Simulation summary

| Compound | Symmetry | System | Theory | Remark | Result | experimental value |
|---|---|---|---|---|---|---|
| Au4Ag | - | slab cut parallel to the (001) plane, slab thickness ca. 7 Å, Miller indices {110} referred to the underlying cubic lattice | PBE | - | a 2.911 angstrom; unit-cell edge length b 4.176 angstrom; z_max − z_min of the atomic positions 5.670 angstrom | - |
| In5AlAs4P2 | Pmm2, #25 | tin on the indium site (site 2 of 3), 1/10 substitution | MACE-MPA-0 (machine-learned potential) | - | substitutional energy 0.70 eV | - |
| HfSnSiGeO8 | Cmm2, #35 | - | r²SCAN | - | formation energy from the elements -2.46 eV atom⁻¹ | - |
| (110) Ni3Sn4 surface | C2/m, #12 | 7.6 Å thick film | optB88-vdW | - | electronic DOS in a window of about ±0.2 eV centered on the Fermi energy 0.698 states/eV per atom | - |
| In2Ga3As3N2 | C2 | - | PBEsol | - | avg. distance from As to its 4 NNs 2.497 angstrom; avg. distance from N to its 4 NNs 2.097 angstrom | - |
| Ni8Ag2Cu2SnSb3 | I4/mmm | - | PET-OMat-S (machine-learned potential) | - | formation energy from the elements -0.05 eV atom⁻¹ | - |
| Th3Co3Sn2Pb | Amm2 | - | PBEsol | - | formation energy from the elements -0.49 eV atom⁻¹ | - |
| NaCl-type YBi | - | - | r2SCAN+SOC | - | electronic DOS in a window of about ±0.4 eV centered on the Fermi energy 0.146 states/eV per atom | - |
| Os | P63/mmc | - | PET-OMat-S (machine-learned potential) | - | atomic volume 14.4 Å³ per atom | volume = 13.98 Å³/atom (diffraction) |
| (11-20) Cs2GeCS surface | P-6m2, #187 | 5.3 Å thick film | PBEsol | - | specific surface energy -0.36 J/m2 | - |
| (001) tetragonal MgH2 surface | - | 6.0 Å thick film | rev-vdW-DF2 | - | electron affinity (EA) 2.22 eV | - |
| ordered MoSe0.5Te1.5 | Pm, #6 | ultrathin sheet, layer number N = 1 | LDA | doubtful | vacuum work function 4.70 eV | - |
| Ta3VZr4C4N4 | P3m1, #156 | bismuth on the tantalum site, 1/6 substitution | r²SCAN | - | electronic DOS in a window of about ±0.4 eV centered on the Fermi energy 0.493 states/eV per atom | - |
| (100) TiO2-B surface | - | 11.6 Å thick film | PBEsol | - | specific surface energy 1.52 J/m2 | TiO2 (rutile, P42/mnm): mean surface energy = 2.2 J/m² (calorimetry) |
| (100) ordered Ga0.5Al0.5N surface | Pmn2_1, #31 | 4.7 Å thick film | PET-MAD-S 1.6 (machine-learned potential) | - | specific surface energy 2.27 J/m2 | - |
| Pt | - | - | PBE | - | electronic DOS in a window of about ±0.4 eV centered on the Fermi energy 1.486 states/eV per atom | - |